Formula  Symmetry  Case  measured  Theory  Remark  Result
rhombohedral Al4PAs2Sb  No. 160  -  -  MACE-MPA-0 (machine-learned potential)  without LO-TO splitting  highest Γ-point phonon frequency 406 1/cm
matlockite (PbFCl)  No. 129  (001)-plane biaxial strain: -1.5%  unstrained PbFCl (P4/nmm): band gap = 5.2 eV (single crystal, reflection spectroscopy)  hybrid DFT (HSE06)  -  theoretical bandgap 4.46 eV
MoVS4  -  sheet  -  vdW-DF  -  workfunction 6.12 eV
trigonal ZrTa2C3  No. 164  +3.6% biaxial (0001) strain at constant perpendicular cell length  -  DFT (PBEsol)  -  DOS near EF (about ±0.4 eV) 0.292 states/eV per atom; E_strain 60.66 meV atom⁻¹; average in-plane stress (tensile positive) 22.18 GPa
orthorhombic SnO  No. 31  (010)-plane biaxial strain: +1%  unstrained SnO (P4/nmm): volume = 17.48 Å³/atom (diffraction)  PBE+D3(BJ)+SOC  doubtful: it relaxed to a cell whose proportions differ from the given one's by over 8%  cell volume per atom 17.8 Å^3/atom
rhombohedral MgGeN2  No. 166  -  -  SCAN  -  harmonic mean of the directional hole effective masses 0.679 m₀
tetragonal MnTaNbO6  No. 102  -  -  DFT (PBEsol)  -  conduction-band effective mass 1.43 m₀
WReS4  P-6m2  -  -  LDA (VWN)  -  DOS near EF (about ±0.2 eV) 0.565 states/eV per atom